Computed values

## FePd2Cu (#123), uniaxial [001] strain of +1.5%
rev-vdW-DF2 results
average volume per atom: 13.5 Å³ per atom

## Ta4Ni3 (P6/mmm)
hybrid DFT (HSE06) results
remark: doubtful: it includes the strain energy of another functional's geometry
ΔE_f: -0.14 eV atom⁻¹

## HfGa5 (Cmmm)
LAK results
N(E) within ~0.2 eV of E_F: 0.357 states/eV per atom

## MgCu4Te2Se3 (#1)
PET-OMat-S (machine-learned potential) results
average volume per atom: 23.8 Å³ per atom

## La2Sc2AlN5 (#160)
PET-OMat-S (machine-learned potential) results
ΔE_f: -1.33 eV atom⁻¹

## YTiInAl (#99), constrained to the YScInAl lattice
WC results
N(E) within ~0.2 eV of E_F: 0.825 states/eV per atom
average Fermi velocity: 2.583 10⁵ m/s
near-E_F spin polarization: 21.46 %
highest spin magnetic moment among all atomic sites: 0.837 μ_B

## Sc2SeP (#194)
MACE-MPA-0 (machine-learned potential) results
frequency of the lowest Γ-point optical mode (negative values denote imaginary frequencies): 93.30 cm-1

## Sr2AgGa (Amm2)
LDA (VWN) results
N(E) within ~0.2 eV of E_F: 0.815 states/eV per atom
average Fermi velocity: 3.866 10⁵ m/s

## Mg2Zn2S3Te (#38), under 2 GPa pressure
hybrid DFT (HSE06) results
calculated E_g^dir: 2.044 eV

## B2PN (#122)
vdW-DF2 results
calculated E_g^dir: 2.905 eV

## Sn3WSSe7 (#6)
DFT-LDA results
N(E) within ~0.4 eV of E_F: 0.341 states/eV per atom

## gamma''-NbNi3, uniaxial [001] strain of +2%
MS-PBEl results
N(E) within ~0.2 eV of E_F: 0.421 states/eV per atom
average Fermi velocity: 4.058 10⁵ m/s
E_strained − E_unstrained: 3.631 meV/atom
uniaxial stress (tension positive): 4.736 GPa

## Ti4SiCN2 (#25)
PET-OMat-S (machine-learned potential) results
remark: without LO-TO splitting
highest optical phonon frequency at Γ: 665 cm-1

## Zr2Ge (#140)
DFT (PBEsol) results
remark: without LO-TO splitting
highest optical phonon frequency at Γ: 268 cm-1

## BaMgCu2 (#166)
DFT (PBEsol) results
θ_D from elastic constants: 207.8 K

## Ca3NbN3 (#63)
DFT (r2SCAN) results
remark: doubtful
conduction-band effective mass: 0.79 m_e

## Ba2ScO4 (#139)
DFT (PBEsol) results
K_0: 101 GPa

## Hf3TiCN3 (P4mm)
PET-OMAD-S (machine-learned potential) results
ΔE_f: -1.72 eV atom⁻¹

## full-Heusler TiFe2Sn, +1.8% shear deformation between [001] and [110]
DFT (r2SCAN) results
E_strained − E_unstrained: 1.766 meV/atom
σ_shear: 2.340 GPa

## CoGe2 (cobalt digermanide) (#225)
DFT (PBEsol) results
remark: without LO-TO splitting
highest optical phonon frequency at Γ: 223 cm-1

## MgCd5S4Te2 (#1)
PET-MAD-S 1.6 (machine-learned potential) results
modulus of rigidity (Hill average): 15.58 GPa
Young's modulus (Voigt–Reuss–Hill average): 42.39 GPa
ν (Hill average): 0.361
polycrystalline longitudinal sound velocity: 3.852 km/s
v_t (polycrystal): 1.798 km/s
θ_D from elastic constants: 198.8 K

## GaVO4 (gallium vanadate) (#63)
hybrid DFT (HSE06) results
conduction-band effective mass: 2.80 m_e

## ScZrP2 (#141)
DFT (PBEsol) results
resistivity ρ at 300 K: 20.3 uOhm cm

## ZrSn2Te6 (#148)
HSE06+D3(BJ) results
ΔE_f: -0.37 eV atom⁻¹

## B2 ScAg (#221)
DFT (PBEsol) results
highest zone-center phonon frequency of the computed cell: 209.2 cm-1
ν (Hill average): 0.342
polycrystalline longitudinal sound velocity: 4.542 km/s
v_t (polycrystal): 2.227 km/s
θ_D from elastic constants: 277.3 K

## AlN (aluminum nitride) (#160), uniaxial [0001] strain of -0.8%
DSH results
calculated E_g^dir: 6.466 eV
measured: AlN (F-43m): smallest direct gap 5.93 eV (film, spectroscopic ellipsometry)

## In5P2As3 (#5)
DFT (r2SCAN) results
conduction-band effective mass: 0.03 m_e

## NaSr2InI2Br4 (P1)
DFT (PBEsol) results
hole effective mass (harmonic mean over directions): 3.488 m_e
modulus of rigidity (Hill average): 4.74 GPa
Young's modulus (Voigt–Reuss–Hill average): 13.03 GPa
highest zone-center phonon frequency of the computed cell: 144.6 cm-1
NaSr2InBr6–NaSr2InI6 mixing energy (R3 endmembers as reference): 5.861 meV/atom
ν (Hill average): 0.375

## Sn3Si5GeC3 (#8), +1.5% biaxial strain parallel to (001)
vdW-DF2 results
E_strained − E_unstrained: 5.075 meV/atom
avg. in-plane stress (+ = tension): 2.728 GPa

## Mg2CdHgTe4 (#6)
DFT (PBEsol) results
ΔE_f: -0.49 eV atom⁻¹

## K4CdP2 (#166)
WC results
conduction-band effective mass: 0.26 m_e

## Ni2GaAl (#123)
WC results
ΔE_f: -0.54 eV atom⁻¹